Computed values

compound & symmetry & case & theory & remark & result & measured \\
\hline
NaBH4 & P42/nmc & - & DFT (LDA) & - & bulk modulus 27 GPa & bulk modulus = 22.2 GPa (tetragonal) \\
spinel Sn3N4 & Fd-3m & - & r²SCAN0 & - & lattice constant a 8.953 Å & a = 9.037 Å (γ, spinel) \\
rock-salt lead selenide & - & based on the r²SCAN-rVV10 crystal structure & PBE0 & - & theoretical least direct gap 1.27 eV & smallest direct gap = 0.29 eV (rocksalt, 300 K, direct) \\
zinc phosphorus trisulfide & No. 12 & - & DFT-HSE06 & - & lattice constant a 5.977 Å; lattice constant b 10.371 Å; lattice constant c 7.888 Å; cell angle β 106.38 degrees & a = 5.98, b = 10.347, c = 6.806 Å (295 K, powder XRD, on the paper's own axes) \\
D8m pentavanadium trisilicide & - & - & revPBE+D3 & - & magnetic moment 0.0 μB per atom & - \\
Ir$_{2}$EuSi$_{2}$ & No. 139 & - & r²SCAN+D4 & - & longitudinal speed of sound 5.06 km/s; transverse speed of sound 3.07 km/s; Debye temperature 391 K & Debye temperature = 270 K (single crystal, calorimetric, low-temperature specific heat) \\
C15 YFe2 & Fd-3m & - & DFT-HSE06 & - & volume 18 Å³ per atom & - \\
CdI2-type cobalt(II) bromide & - & - & revPBE & it relaxed far from the starting structure & electronic permittivity 4.23 & - \\
gamma-Ge3N4 & Fd-3m & - & DFT-PBEsol & - & formation energy -0.1 eV per atom & Ge3N4 (phase not stated): formation enthalpy = -63 kJ/mol \\
nickel phosphorus trisulfide & No. 12 & - & HSE06+D3 & D3 may have made this false; in its own antiferromagnetic order & magnetic moment 0.0 μB per atom & - \\
Ni$_{12}$LaB$_{6}$ & No. 36 & - & RPBE & - & spin moment of Ni 0.00 μB & - \\
hexagonal tungsten carbide & No. 187 & - & PBE0 & - & bulk modulus 429 GPa & bulk modulus = 439 GPa (hexagonal) \\